Formula & Symmetry & Theory & Remark & Result & experiment \\
\hline
pekovite (SrSi$_{2}$B$_{2}$O$_{8}$) & - & r2SCAN & - & mean atomic volume 11.1 Å^3/atom & volume = 11.08 Å³/atom (diffraction) \\
orthorhombic CuCa$_{2}$Si & Amm2 & r2SCAN & - & r2SCAN electron-phonon resistivity at 300 K in the lowest-resistivity direction 20.24 μΩ·cm; resistivity ratio of the least conductive to the most conductive direction at the r2SCAN level 2.42; r2SCAN electron-phonon resistivity at 77 K in the Ziman approximation 4.68 μΩ·cm; r2SCAN phonon-limited TCR at 300 K 0.363 % per K; τ$_{Drude}$ (300 K, r2SCAN) 16.2 fs; intraband plasma energy at the r2SCAN level 3.23 eV & - \\
trigonal RuTiBiO$_{6}$ & P312 & r2SCAN & - & mean atomic volume 12.7 Å^3/atom & - \\
triclinic Bi$_{4}$O$_{7}$ & P$\bar{1}$ & a photodiode's simulation (drift-diffusion, with HSE06's gap and AMSET on r2SCAN's bands) & - & photodiode f$_{3dB}$ 0.67 GHz; efficiency-bandwidth product 0.67 GHz; J$_{sat}$ 138.3 A/cm²; photodiode quantum efficiency (QE) at 355 nm 100 % & - \\
hexagonal Ga$_{5}$Ta$_{6}$(10$\bar{1}$2) surface & P6$_{3}$/mmc & r2SCAN & - & E$_{surf}$ 2.28 J m⁻² & - \\
orthorhombic MnBaS$_{2}$(1 3 0) surface & Pnma & r2SCAN+rVV10 & - & E$_{surf}$ 0.65 J m⁻² & - \\
rhombohedral AlSiS & R$\bar{3}$m & HSE06 & - & net magnetic moment μ 0.00 Bohr magnetons per atom & - \\
K2TlGdI6 & R3 & r2SCAN+rVV10 & the magnetic order is undecided & largest atom-resolved magnetic moment 7.00 Bohr magnetons; saturation magnetisation μ_0M_s 0.18 T; energy change from FM to the most stable non-FM ordering 0.0 meV per magnetic atom & - \\